PBE+D3(BJ) predicts that wurtzite AlN in P63mc (-3% biaxial strain in the (11-20) plane) has a volume of 10.1 Å³ per atom. Experiment gives unstrained AlN (P63mc) a volume of 10.43 Å³/atom (diffraction). EAM (force field) predicts that TiAg in P-6m2 (at 7.5 GPa) has a volume of 16.7 Å³ per atom. Experiment gives TiAg (P4/mmm) at ambient pressure a volume of 17.17 Å³/atom (diffraction). GGA-PBE gives tetragonal silver mercuric iodide (-1.2% equibiaxial strain in (001)) a volume of 39.9 Å³ per atom. When unstrained Ag2HgI4 (I-4) is measured, the volume is 36.01 Å³/atom (diffraction). GGA-PBE gives LuTb4Co2As in I4/mcm a volume of 22.7 Å³ per atom. GGA-PBE gives ZrTiO4 in Cmmm (+2% biaxial strain in the (001) plane) a volume of 12.2 Å³ per atom. rigid-ion Morse (force field) gives Ba3 O9 Ti2 Zr1 in No. 65 (+1.5% uniaxial strain parallel to [100]) a volume of 13.6 Å³ per atom. r²SCAN gives C3 Hf1 W1 Zr1 in No. 164 (at p = 15 GPa) a volume of 11.3 Å³ per atom. SevenNet-l3i5 (machine-learned potential) gives PbAl2TiO6 in I-42m a volume of 10.3 Å³ per atom.